Simulation summary

With PET-OMAD-S (machine-learned potential), we obtain for MoSi2-type Ti2Pd (-2.25% uniaxial strain parallel to [100]) a volume of 15.5 Å³/atom. Experimentally, unstrained Ti2Pd (I4/mmm) has a volume of 16.00 Å³/atom (diffraction).
With DFT (PBEsol), we obtain for trigonal InGaPSb (space group P3m1) ([0001]–[1-100] shear strain: +2.25%) an energy relative to the unstrained cell of 0.997 meV/atom and a shear stress of 0.530 GPa.
Calculations on zinc-blende ZnSe (space group F-43m) with DFT (PBEsol) yield a volume of 22.4 Å³/atom. As measured, it has a volume of 22.76 Å³/atom (diffraction).
Calculations on tetragonal NOClF4 (space group I4cm) (4.5 GPa) with HSE06+D3 yield a lowest optical phonon at the zone centre (negative if imaginary) of 70.40 cm⁻¹.
With DFT (r2SCAN), we obtain for Y2Ir2In (space group Immm) a volume of 21.5 Å³/atom.
Calculations on monoclinic Ba2CaSiO (space group C2/m) with DFT (PBEsol) yield a bulk modulus of 44 GPa.
With LDA+U, we obtain for MgGeO3 (space group C2/m) (on the lattice of MgSiO3) a theoretical smallest direct gap of 3.265 eV. In the lab, unstrained MgGeO3 (Pbca) shows an optical gap of 5.68 eV (polycrystal, 295 K, diffuse reflectance).
With PET-OMat-S+D3(BJ) (machine-learned potential), we obtain for monoclinic Sb6S3Se2Te4 (space group Cm) (1.5 GPa) a lowest optical phonon at the zone centre (negative if imaginary) of 43.59 cm⁻¹.
With DFT (r2SCAN), we obtain for tetragonal FeBi2 (space group I4/mcm) a transverse speed of sound in a polycrystal of 1.433 km/s and an elastic Debye temperature of 167.3 K.
Calculations on Sr2AuCu (space group Fm-3m) with vdW-DF-cx yield an elastic constant C44 of 25.48 GPa, a Poisson's ratio (Hill average) of 0.278, a longitudinal speed of sound in a polycrystal of 3.262 km/s, a transverse speed of sound in a polycrystal of 1.809 km/s and an elastic Debye temperature of 202.4 K.
With AM05, we obtain for tetragonal ZrTaNb2Ge2 (space group P4mm) a density of states within about 0.4 eV of the Fermi level of 0.445 states/eV per atom.
With DFT (r2SCAN), we obtain for tetragonal Rb2CdF2I2 (space group I4/mmm) ((001) biaxial strain, ε = -1%) a volume of 28.4 Å³/atom.
With MACE-MPA-0 (machine-learned potential), we obtain for hexagonal TaNiAs (space group P-62m) a shear modulus (Hill average) of 64.33 GPa, a Young's modulus (Hill average) of 174.2 GPa, an elastic constant C11 of 269.1 GPa, an elastic constant C12 of 147.9 GPa, an elastic constant C13 of 175.7 GPa and an elastic constant C33 of 253.8 GPa.
Calculations on MgIrCu2 (space group P4/mmm) with SCAN yield a density of states within about 0.2 eV of the Fermi level of 0.481 states/eV per atom and a mean Fermi velocity of 5.621 10⁵ m/s.
With PET-OMat-S (machine-learned potential), we obtain for GaAl2B2As5 (space group R3m) an elastic constant C44 of 42.68 GPa, a Poisson's ratio (Hill average) of 0.249, a Vickers hardness (empirical estimate) of 7.205 GPa, a longitudinal speed of sound in a polycrystal of 5.699 km/s, a transverse speed of sound in a polycrystal of 3.296 km/s and an elastic Debye temperature of 403.6 K.
With DFT (PBEsol), we obtain for SnGe2C (space group R3m) a density of states within about 0.4 eV of the Fermi level of 0.093 states/eV per atom.